DFT-PBEsol run on YO2 (C2/m) finished: atomic volume = 13 A^3/atom; vs experiment: YO2 (P21/c): volume 17.16 Å³/atom (diffraction)
SevenNet-0 (machine-learned potential) run on MgCa3O4 (Pmmm), neutral vacant O site (site 3 of 3), 32-atom cell, from the pure elements finished: defect formation enthalpy ΔHf = 7.6 eV
rev-vdW-DF2 run on WMo2Se4Te2 (Cm) finished: enthalpy of formation = -0.5 eV atom⁻¹
DFT-r2SCAN run on ordered Mg0.5Zn0.5Te (Pna2_1) finished: computed energy band gap = 2.5 eV
SevenNet-l3i5 (machine-learned potential) run on Cu2BeGeTe4 (I-4), neutral F interstitial, 40-atom cell, from the pure elements finished: defect formation enthalpy ΔHf = -2.5 eV
HISS run on InRh2Ta2 (001) surface (I4/mmm), 8.4 Å film finished: computed energy band gap = 0.0 eV
DFT-r2SCAN run on Sc8C3O (R-3m), W replacing Sc (next to 3 C), 1 in 16 finished: electronic density of states near the Fermi level (within about 0.4 eV) = 0.596 states/eV per atom
TM run on InWTi2 (P4/mmm), neutral Ti-on-In antisite, 32-atom cell finished: electronic density of states near the Fermi level (within about 0.4 eV) = 0.791 states/eV per atom